DFT results

WC gives a (100)-oriented orthorhombic AuAg₄Al surface (Cmmm) (7.8 Å thick) a computed band gap of 0.0 eV.
DFT-HSE06 predicts that the (100) surface of La2Rh2In3 (C2/m) (9.4 Å film) has a work function of 3.3 eV.
DFT-HSE06 gives a Sn-for-Te substitution (SnTe) in tetragonal Cu₂CdGeTe₄ (I-42m) (1-in-16 replacement) a computed gap between filled and empty levels of 0.000 eV.
DD-r²SCANH+SOC gives a neutral Ge-on-Sn antisite in Hf2SnGeO8 (Cmm2) (48-atom cell) a computed widest gap near the Fermi level of 5.240 eV and a computed gap between filled and empty levels of 5.240 eV.
DFT-r2SCAN predicts that a Cl-for-C substitution (ClC) in monoclinic MgSc₂CSb (P2/m) (1-in-6 replacement) has a substitution energy of 1.5 eV.
r²SCAN+SOC gives a (010)-oriented orthorhombic NbV₂W₃Mo₆ surface (Cmmm) (14.0 Å thick) a density of states within about 0.2 eV of the Fermi level of 0.763 states/eV per atom.
optPBE-vdW gives Zn substituting for Bi (site 2 of 2) in Sr2Bi2O5 (P21/m) (1 in 8) (remark: doubtful: it includes the strain energy of another functional's geometry) a substitution energy of 1.4 eV.
r²SCAN+SOC gives a Sn-for-Ga substitution (SnGa) (site 3 of 3) in tetragonal Ca₂Cu₃ZnGa₄ (P-4m2) (1-in-16 replacement) (remark: doubtful: it includes the strain energy of another functional's geometry) a substitution energy of 0.0 eV.
DFT-PBEsol predicts that a P-for-B substitution (PB) in CrB-type NbB (1-in-14 replacement) has a substitution energy of 0.5 eV.
DFT-HSE06 gives a (010)-oriented orthorhombic Ir₆Zn₅Ge surface (Cmmm) (6.4 Å thick) a computed band gap of 0.0 eV.
DD-PBE0 predicts that trigonal Al₂TeSe (P3m1) has a computed widest gap near the Fermi level of 1.695 eV and a computed gap between filled and empty levels of 1.695 eV.
In the lab, Co (Fm-3m) shows a volume of 11.17 Å³/atom (diffraction). MEAM (force field) predicts that Co (R-3m) has a volume of 11 Å³ per atom.
DFT-r2SCAN gives monoclinic PtSeTe (C2/m) a density of states within about 0.4 eV of the Fermi level of 0.310 states/eV per atom.
DFT-PBEsol predicts that an I-for-Br substitution (IBr) in a sheet of C₃NH₅Br (1-in-4 replacement) (remark: doubtful) has an electron affinity of 3.0 eV.
DFT (LDA) gives Bi substituting for Ge in Ge2SnTe4 (P-1) (1 in 10) a density of states within about 0.4 eV of the Fermi level of 0.403 states/eV per atom.
rVV10 predicts that a La-for-Mo substitution (LaMo) in α-MoTe₂ (1-in-8 replacement) (remark: doubtful: the moment doesn't fit the electron count, so bands are partly filled on this k-mesh) has a computed gap between filled and empty levels of 0.000 eV.
DFT-HSE06 predicts that a Hf-for-Nb substitution (HfNb) (site 2 of 4) in trigonal Nb₄MoCN₄ (P3m1) (1-in-16 replacement) has a density of states within about 0.4 eV of the Fermi level of 0.169 states/eV per atom.
r²SCAN+D3(BJ) predicts that a neutral Sb vacancy (site 1 of 2) in In3NPSb (Cm) (36-atom cell, from the pure elements) has a formation energy of 0.7 eV.
PET-MAD-S 1.6 (machine-learned potential) gives a (100)-oriented tetragonal In₂AlN₃ surface (I-4m2) (5.1 Å thick) a surface energy of 1.8 J/m².
DFT-r2SCAN gives Ti substituting for Bi in BiInO3 (R3c) (1 in 8) a net spin moment of the cell of 1 μB and a largest spin moment on one atom of 0.758 μB.
PET-MAD-S 1.6 (machine-learned potential) gives a (010)-oriented monoclinic InGa₃AsSb₃ surface (Cm) (5.5 Å thick) a surface energy of 0.2 J/m².
DFT-PBEsol gives a Zn-for-Li substitution (ZnLi) (site 2 of 3) in monoclinic Li₃NbO₄ (P2/c) (1-in-12 replacement) (remark: doubtful: the moment doesn't fit the electron count, so bands are partly filled on this k-mesh) a computed widest gap near the Fermi level of 3.100 eV and a computed gap between filled and empty levels of 0.000 eV.
PET-OMAD-S (machine-learned potential) predicts that a (10-10)-oriented hexagonal Mg₃Ir₂RhGa₃ surface (P-62m) (6.3 Å thick) has a surface energy of 1.6 J/m².
r²SCAN+SOC gives orthorhombic Ti₆Ru₅Ir (Immm) (remark: doubtful: it includes the strain energy of another functional's geometry) a formation energy of -0.9 eV per atom.